First-principles data

## rhombohedral PbSiCS (R3m)
PBEsol+D3 results
effective mass of electrons: 0.26 m_e

## NiAs-type MnSb (P63/mmc), (10-10) surface, 7.1 Å film
GGA-PBE results
mean nearest-neighbor separation: 2.700 Å
extent of the slab's atomic coordinates along the surface normal: 5.923 Å
minimum interatomic distance: 2.676 Å

## LiZnP, slab cut parallel to the (110) plane, ca. 8 Å thick, outermost lithium exchanged for silver
HSE06@PBE results
ionization energy: 4.91 eV

## CuPt-ordered InGaP2 (R3m), (11-20) surface, 8.0 Å film
r²SCAN results
ionization energy: 5.56 eV

## ScAlN2 (Pmmn), (010) surface, 8.7 Å film
DFT-LDA results
ionization energy: 4.30 eV

## HfNBr (Pmmn)
GLLB-SC results
theoretical Eg (direct): 3.756 eV

## orthorhombic Pd2SiGe (Pmc2_1), (010)-oriented surface, 18.5 Å thick
DFT-LDA results
D(E) averaged from about 0.2 eV below to about 0.2 eV above EF: 0.378 states/eV per atom

## NbWGe2Si2, slab cut parallel to the (100) plane, thickness ≈ 12 Å, indices referred to the ordered cell, Hf substituted for the outermost Ge
rev-vdW-DF2 results
workfunction: 3.51 eV

## hexagonal W3MoS8 (P-6m2), Sb replacing S (site 2 of 4), site fraction 1/24
r2SCAN+D3(BJ) results
remark: doubtful: the moment doesn't fit the electron count, so bands are partly filled on this k-mesh
theoretical maximum bandgap in the neighbourhood of the Fermi energy: 0.801 eV
theoretical gap between the highest occupied and lowest unoccupied levels: 0.000 eV
experimental value: Mo0.25W0.75S2 (alloy, P63/mmc): optical gap = 1.9 eV (1 layer, reflectance contrast at room temperature)

## orthorhombic CrB (Cmcm), neutral H interstitial defect, 24-atom supercell
revTPSS results
D(E) averaged from about 0.4 eV below to about 0.4 eV above EF: 0.650 states/eV per atom

## orthorhombic GaAl2P2As (Imm2), (010)-oriented surface, 9.8 Å thick
DFT-LDA results
ionization energy: 5.57 eV

## monoclinic InGa4As3Sb2 (Cm), (010)-oriented surface, 4.2 Å thick
DFT-LDA results
ionization energy: 5.11 eV